Crystal & Symmetry & Case & Method & Volume [Å³/atom] & experiment \\
\hline
tetragonal NaMgAs & No. 129 & - & GGA-PBE & 23.4 & volume 23.26 Å³/atom (diffraction) \\
tetragonal CaSrSn₂O₆ & No. 123 & - & GGA-PBE & 13.7 & - \\
tetragonal TiTa₂Nb₂Ru₅ & No. 123 & -1.5% isotropic strain within the (001) plane & GGA-PBE & 15.5 & - \\
Ga2Al2Se3S & P3m1 & at 6 GPa & PET-OMAD-S+D3(BJ) (machine-learned potential) & 20.1 & - \\
rhombohedral Sc₄Te₂Se & No. 166 & - & PET-OMAD-S (machine-learned potential) & 23.4 & - \\
orthorhombic PtPd₂ & No. 69 & - & GGA-PBE & 15.4 & - \\
monoclinic MgZn₃O₄ & No. 6 & +1.5% isotropic strain within the (010) plane & r²SCAN & 12.0 & - \\
tetragonal RbGaCuN₂ & No. 115 & - & PET-MAD-S 1.6 (machine-learned potential) & 17.5 & - \\
orthorhombic Sr₄Y₂Fe₂O₉ & No. 69 & - & PBE+U & 17.3 & - \\
monoclinic Bi₄SSeTe₄ & No. 12 & - & PBE+D3(BJ) & 31.2 & - \\
monoclinic Se & No. 12 & external pressure of 1.5 GPa & LDA & 21.8 & Se (P21/c) at ambient pressure: volume 29.81 Å³/atom (299 K, diffraction) \\
Pb2AlNbO6 & P4/mmm & +1% uniaxial strain along [110] & PET-MAD-S 1.6 (machine-learned potential) & 12.3 & - \\